Calculated properties

monoclinic strontium aluminate
functional: DFT-r2SCAN
average volume per atom: 13.7 A^3/atom
experiment: volume 13.71 Å³/atom (diffraction)

InAgGeS4 (space group I-4)
functional: DFT-r2SCAN
average volume per atom: 23.5 A^3/atom

Na2ZnNiO4 (space group P2/c)
functional: r2SCAN+U
average volume per atom: 10.0 A^3/atom

La2Cu2Ti3O10 (space group Cmce)
functional: DFT-HSE06
average volume per atom: 12.4 A^3/atom

KBa7Sr7GdO32 (space group P1)
functional: DFT-r2SCAN
average volume per atom: 15.5 A^3/atom

Pd2Co (space group P-3m1)
functional: DFT-r2SCAN
average volume per atom: 13.9 A^3/atom

GaMn3 (space group I4/mmm)
functional: DFT-r2SCAN
average volume per atom: 14.4 A^3/atom

Ga2InS3 (space group C2/c)
functional: r2SCAN+rVV10
average volume per atom: 23.1 A^3/atom

ReMg16Sb7N24 (space group Pm), no spin
functional: r2SCANh
average volume per atom: 13.4 A^3/atom

CuEr2KS4 (space group Cmcm)
functional: DFT-r2SCAN
average volume per atom: 22.1 A^3/atom

MnCaSi (space group P4/nmm)
functional: DFT-r2SCAN
average volume per atom: 20.7 A^3/atom
experiment: volume 20.81 Å³/atom (diffraction)

Nb2ZrN3 (space group P63/mmc)
functional: DFT-r2SCAN
average volume per atom: 11.2 A^3/atom